{"formula": "Ga6Se7", "sg": "#11", "xc": "DFT (PBEsol)", "computed minimum direct energy gap [eV]": 0.712}
{"formula": "HfZr2TiO8", "sg": "#121", "case": "+1.6% axial strain in the [001] direction", "xc": "r2SCAN meta-GGA", "direction-averaged hole mass mh (harmonic mean) [m₀]": 1.742}
{"formula": "hexagonal rubidium arsenide", "case": "(0001) plane strained biaxially by -2%", "xc": "MACE-MPA-0 (machine-learned potential)", "lowest optical phonon frequency at Γ (imaginary shown as negative) [1/cm]": 36.32}
{"formula": "Ba3Sc2S6", "sg": "#139", "xc": "DFT (PBEsol)", "formation energy per atom [eV atom⁻¹]": -2.06}
{"formula": "AuH4BiO4", "sg": "#10", "xc": "HSE06 hybrid DFT", "computed minimum direct energy gap [eV]": 3.728}
{"formula": "Sn3Se5S", "case": "isolated sheet, in-plane εxx = εyy = +1%", "xc": "DFT (PBEsol)", "⟨dNN⟩ [Å]": 2.665, "separation of the outermost nuclei along the surface normal [Å]": 3.167, "minimum distance from Sn to its nearest neighbors [Å]": 2.604, "maximum distance from Sn to its first-shell neighbors [Å]": 2.724}
{"formula": "BiSb3SeTe5", "sg": "R3m", "case": "-3% uniaxial strain along [1-100]", "xc": "PBE+D3(BJ)", "lattice constant a [Å]": 4.176, "cell parameter along the c axis [Å]": 59.87, "theoretical density [g/cm^3]": 6.980, "⟨dNN⟩ [Å]": 2.987, "minimum distance from Sb to its nearest neighbors [Å]": 2.807, "maximum distance from Sb to its first-shell neighbors [Å]": 3.163}
{"formula": "Na2TaNbO6", "sg": "#25", "xc": "SevenNet-l3i5 (machine-learned potential)", "lowest optical phonon frequency at Γ (imaginary shown as negative) [1/cm]": -45.30}
{"formula": "Ta2Nb2CuAgAl10", "sg": "#139", "case": "(001) plane strained biaxially by +1%", "xc": "PET-MAD-S 1.6 (machine-learned potential)", "V/N [Å3/atom]": 16.0}
{"formula": "Na2SnWO6", "sg": "R-3", "case": "+0.75% biaxial strain in the (0001) plane", "xc": "DFT (PBEsol)", "V/N [Å3/atom]": 11.9}
{"formula": "C14 Laves phase TiFe2", "xc": "MACE-MPA-0 (machine-learned potential)", "V/N [Å3/atom]": 12.9, "expt.": "volume 13.00 Å³/atom (diffraction)"}
{"formula": "In8P7As", "sg": "#8", "xc": "rSCAN", "remark": "doubtful", "average electron effective mass [m₀]": 0.22}
{"formula": "cubic perovskite SRO", "case": "external pressure of 5 GPa", "xc": "PET-OMat-S (machine-learned potential)", "V/N [Å3/atom]": 12.1, "expt.": "SrRuO3 (Pnma) at ambient pressure: volume 12.08 Å³/atom (diffraction)"}
{"formula": "TaWC2", "sg": "#123", "xc": "DFT (PBEsol)", "lowest optical phonon frequency at Γ (imaginary shown as negative) [1/cm]": 116.0}
{"formula": "AgNbS3", "sg": "#161", "case": "+3.6% axial strain in the [1-100] direction", "xc": "MACE-MPA-0+D3(BJ) (machine-learned potential)", "strain energy per atom [meV/atom]": -8.618, "uniaxial stress (tension positive) [GPa]": 2.613}
{"formula": "InGaPAs", "sg": "#160", "case": "biaxially strained by +1.5% in the (0001) plane, cell otherwise fixed", "xc": "MACE-MPA-0 (machine-learned potential)", "lowest optical phonon frequency at Γ (imaginary shown as negative) [1/cm]": 60.34}